DFT results

- SrRuO3 in Cmcm: r2SCAN modulus of rigidity 93.0 GPa, Young's modulus 236 GPa, Poisson's coefficient ν 0.27, mass density 6.47 g cm⁻³, bulk modulus B 164 GPa, universal anisotropy index (5G_V/GR + KV/KR − 6) 0.43; vs experiment: SrRuO3 (Pnma): shear modulus 60.1 GPa (sound velocities), Young's modulus 161 GPa (sound velocities), Poisson's ratio 0.343 (polycrystal, 97% dense, ultrasonic pulse-echo); SrRuO3 (orthorhombic perovskite, Pnma): bulk modulus 192 GPa (powder, 300 K, high-pressure XRD equation of state); SrRuO3 (orthorhombic, Pnma): density 6.484 g/cm³
- MgGeTe2 in R-3m: r2SCAN+rVV10 enthalpy of formation -0.47 eV/atom
- Na2CeGeTe4 in P2/m: r2SCAN+rVV10 distance to the convex hull 83 meV atom⁻¹, E_coh 3.54 eV/atom, mass density 5.19 g cm⁻³, heat of formation with spin-orbit effects included -0.958 eV/atom
- LiAsO3 in C2/c: r2SCAN+SOC band gap Eg including spin-orbit coupling (r2SCAN) 4.07 eV
- MgTi2O4 in P1: r2SCAN+U number of electrons in occupied 3d states per Ti atom 2.2, DOS-weighted average of E − E_VBM over occupied Ti 3d states -4.05 eV, number of electrons in occupied 2p states per O atom 5.1, DOS-weighted average of E − E_VBM over occupied O 2p states -5.72 eV
- SrLa5In4 in P4/mmm: r2SCAN average Bader volume of Sr 33.8 Å3, average Bader volume of La 33.2 Å3, average Bader volume of In 36.9 Å3
- PaTaO5 in C2/c: r2SCAN enthalpy of formation -3.49 eV/atom
- Tl2VSe2F in P21/m: r2SCAN depth of the other spin channel's band edge below the valence band maximum 0.28 eV, opposite-spin CBM relative to the overall CBM 0.50 eV